First-principles data

Compound & Space group & Functional & Remark & Highest zone-center phonon [cm-1] & expt. \\
\hline
hexalithium uranate & R$\bar{3}$m, rhombohedral & DFT-r2SCAN & without LO-TO splitting & 719 & - \\
BrClI$_6$Rb$_2$ & P1, triclinic & r²SCAN+rVV10 & without LO-TO splitting & 182 & - \\
CsO$_6$UV & Pbcm, orthorhombic & DFT-r2SCAN & without LO-TO splitting & 1018 & - \\
C$_3$Li$_2$N$_6$Zr & R$\bar{3}$c, rhombohedral & r²SCAN+D4 & without LO-TO splitting & 2283 & - \\
CdCl2-type cadmium(II) bromide & - & r²SCAN+D4 & without LO-TO splitting & 163 & - \\
BaSnGe3O9 & P-6c2 & DFT-r2SCAN & without LO-TO splitting & 916 & highest zone-centre phonon 904 cm⁻¹ (powder, Raman) \\
B$_2$KNaO$_4$ & C2, monoclinic & DFT-r2SCAN & without LO-TO splitting & 1564 & - \\
Na$_4$P$_2$Zn & R$\bar{3}$m, rhombohedral & r²SCAN+rVV10 & without LO-TO splitting & 431 & - \\
CuNa$_3$OTe & I4mm, tetragonal & DFT-r2SCAN & without LO-TO splitting & 622 & - \\
cesium lead triiodide & Cmcm, orthorhombic & r²SCAN+rVV10 & without LO-TO splitting & 110 & - \\
O$_9$Y$_2$Zr$_3$ & P1, triclinic & DFT-r2SCAN & without LO-TO splitting & 734 & - \\
Ag$_5$CdSe$_4$Tl & Cm, monoclinic & r²SCAN+rVV10 & without LO-TO splitting & 208 & - \\
KO$_6$Sr$_3$Ta & R$\bar{3}$c, rhombohedral & DFT-r2SCAN & without LO-TO splitting & 693 & - \\
copper selenocyanate & P6$_3$mc, hexagonal & DFT-r2SCAN & without LO-TO splitting & 2191 & - \\
montroydite (mercury(II) oxide) & - & DFT-r2SCAN & without LO-TO splitting & 573 & - \\
GaLiNbRh & F$\bar{4}$3m, cubic & r²SCAN+rVV10 & without LO-TO splitting & 438 & - \\
CsLiPb$_2$Te$_3$ & R3m, rhombohedral & DFT-r2SCAN & without LO-TO splitting & 320 & - \\
KS$_2$Y & R$\bar{3}$m, rhombohedral & DFT-r2SCAN & without LO-TO splitting & 274 & - \\
AuCsS$_2$ & P4/mbm, tetragonal & r²SCAN+rVV10 & without LO-TO splitting & 333 & - \\
LiLuO$_2$ & I4$_1$/amd, tetragonal & DFT-r2SCAN & without LO-TO splitting & 514 & - \\
rutile titania & P4$_2$/mnm, tetragonal & DFT-r2SCAN & without LO-TO splitting & 811 & highest zone-centre phonon 826 cm⁻¹ (rutile, Raman-active B2g mode) \\
BrF$_2$K & R$\bar{3}$m, rhombohedral & DFT-HSE06 & without LO-TO splitting & 479 & - \\
double perovskite BYNO & - & DFT-r2SCAN & without LO-TO splitting & 808 & highest zone-centre phonon 806 cm⁻¹ (powder, Raman) \\
Cs2HfS3 & Cmcm & r²SCAN+rVV10 & without LO-TO splitting & 397 & - \\